Computed values

* Ag₂BaSe₂ (I4/mmm, tetragonal), ε_biax = -2% in the (001) plane: SevenNet-0 (machine-learned potential) (remark: without LO-TO splitting) top zone-centre optical mode 153 cm-1
* Hg2STe (P3m1): Stillinger-Weber (force field) elastic constant C44 15.99 GPa, Hill-averaged Poisson ratio 0.357, longitudinal wave velocity of the polycrystalline aggregate 2.990 km/s, v_t (polycrystal) 1.409 km/s, θ_D^el 153.7 K
* CIY, 2D form, uniaxially strained in-plane by +3%, normal to a shortest lattice vector: LDA workfunction 4.74 eV
* LaPt₃Zn₂ (Cmmm, orthorhombic), +1.6% uniaxial strain parallel to [010]: PET-OMat-S (machine-learned potential) energy relative to the unstrained structure 1.238 meV per atom, applied uniaxial stress (σ > 0 for tension) 1.345 GPa
* CdO₇V₂Zn (C2/m, monoclinic), C2 ordering, 67% unlike pairs: PET-OMAD-S (machine-learned potential) volume per atom 12.9 Å3/atom
* LiAgTa2O6 (R3), -1.5% biaxial strain in the (0001) plane: GGA-PBEsol (remark: doubtful) harmonic mean of the directional hole effective masses 1.703 mₑ
* CSi₇ (Amm2, orthorhombic), (001)-plane biaxial strain: -3.6%, cell clamped out of plane: GFN1-xTB (tight binding) D(E) averaged from about 0.2 eV below to about 0.2 eV above E_F 0.159 states/eV per atom, energy relative to the unstrained structure 35.24 meV per atom, average in-plane normal stress (+ tensile, − compressive) -9.012 GPa
* O₄SiSn (Cmmm, orthorhombic), -1.6% uniaxial strain parallel to [100]: GGA-PBEsol calculated bandgap 2.22 eV
* Ba₃O₉Ti₂Zr (Pmm2, orthorhombic), at 3 GPa: rigid-ion Morse (force field) (remark: doubtful) volume per atom 13.3 Å3/atom
* Ag₅CuGe₂ (Pm, monoclinic): PBE+D3(BJ) (remark: doubtful: the k-mesh, or the interpolation on it, may be too coarse) D(E) averaged from about 0.2 eV below to about 0.2 eV above E_F 0.260 states/eV per atom
* FeNi (R3̄m, rhombohedral): GGA-PBE volume per atom 11.3 Å3/atom; vs observed: FeNi (P4/mmm): volume = 11.49 Å³/atom (diffraction)
* I₄SSb₄Se₃ (Pm, monoclinic): PBE+D3(BJ) electron effective mass 0.32 mₑ